compound	symmetry	system	functional	remark	result	experiment
HfNbN2	P4/mmm, no. 123	at the lattice parameters of HfZrN2	DFT (PBEsol)	-	C33 507.9 GPa; C44 104.5 GPa; ν_VRH 0.259; polycrystalline longitudinal sound velocity 6.267 km s⁻¹; polycrystalline transverse sound velocity 3.574 km s⁻¹; elastic-constant Debye temperature T_D 523.0 K	-
ordered AlAs0.5Sb0.5	R3m, no. 160	-	RPBE	-	calculated bandgap 0.60 eV	-
Fe6ZnSn	P2/m, no. 10	-	DFT (LDA)	-	magnetic moment per atom 1.81 μB per atom	-
PtCu	P3m1, no. 156	(0001) in-plane biaxial strain of +2.25%	MEAM (force field)	-	average volume per atom 14.0 A^3/atom	-
ordered Na0.5Li0.5S	P63/mmc, no. 194	-	DFT (PBEsol)	-	unit-cell edge length a 4.288 Å; c 9.410 Å; crystal density 2.085 g/cm³; ⟨d_NN⟩ 2.463 Å	-
NdC3O6H3	R3m, no. 160	-	DFT (PBEsol)	-	magnetic moment per atom 0.23 μB per atom	-
LaYSc2O6	P3m1	-	DFT (PBEsol)	-	average volume per atom 12.7 A^3/atom	-
21R-SiC	R3m, no. 160	(0001) in-plane biaxial strain of -1.6%	PET-MAD-S 1.6 (machine-learned potential)	-	E(ε) − E(0) 9.325 meV/atom; average in-plane stress (tensile positive) -9.330 GPa	-
NbCrCSi	Pmm2, no. 25	-	DFT (PBEsol)	-	enthalpy of formation -0.09 eV atom⁻¹	-
SiMoN2Br4	Amm2, no. 38	-	HSE06@PBE	-	calculated direct band gap 3.048 eV	-
Rb2NiTe2	Immm, no. 71	[010] axis strained uniaxially by +1%	PBE0	-	calculated direct band gap 2.900 eV	-
Co3Fe	Pm-3m, no. 221	-	MACE-MPA-0 (machine-learned potential)	-	bulk elastic modulus 146 GPa	-
sphalerite-type CdSe	-	-	MS2	-	calculated bandgap 0.94 eV	band gap = 1.7 eV (sphalerite, 300 K, direct)
MoReS4	-	2D sheet	DFT (r2SCAN)	-	workfunction 4.63 eV	-
HfSi	Cmmm, no. 65	-	MACE-MPA-0 (machine-learned potential)	-	average volume per atom 17.9 A^3/atom	HfSi (Pnma): volume = 16.97 Å³/atom (diffraction)
zinc-blende FeN	-	-	DFT (PBEsol)	-	unit-cell edge length a 4.187 Å; crystal density 6.320 g/cm³; ⟨d_NN⟩ 1.813 Å	a = 4.33 Å (γ″, zincblende)
rock-salt LaS	-	-	DFT (PBE)	-	enthalpy of formation -2.16 eV atom⁻¹	formation enthalpy = -455 kJ/mol (298 K, thermochemical tables)
WTeSe	-	2D sheet	DFT (LDA)	doubtful	electron affinity (EA) 3.39 eV	-
BiScO3	Pm-3m, no. 221	at 5 GPa	AM05	-	calculated direct band gap 1.087 eV	-
rutile TiO2	P42/mnm, no. 136	-	DFT (PBEsol)	without LO-TO splitting	top zone-centre optical mode 794 1/cm	highest zone-centre phonon = 826 cm⁻¹ (rutile, B2g, highest Raman-active mode)
BiMn2SbO6	R3	+1.5% biaxial strain in the (0001) plane	PBE+U	-	magnetic moment per atom 0.80 μB per atom	-
PdMg4	Ccce	-	DFT (PBE)	-	average volume per atom 22.4 A^3/atom	-
PdTe2	P-3m1	-	PBE+D3(BJ)	-	D(E) averaged from about 0.2 eV below to about 0.2 eV above E_F 0.482 states/eV per atom; Fermi velocity averaged over the Fermi surface 6.800 10⁵ m/s; directionally averaged bare plasma frequency 5.940 eV; unscreened plasma energy in the basal plane 6.094 eV; Drude ħω_p (c-axis component) 5.619 eV; (ρλ)_avg over directions 12.37 10⁻¹⁶ Ω m²	plasma energy = 4.5 eV (in the basal plane, 10 K, infrared reflectivity), plasma energy = 4.5 eV (roughly, in the basal plane, at a low temperature, from the optical conductivity's spectral weight, on a single crystal)
HfZrNbN3	P3m1, no. 156	-	PBE+D3(BJ)-ATM+SOC	-	enthalpy of formation -1.58 eV atom⁻¹	-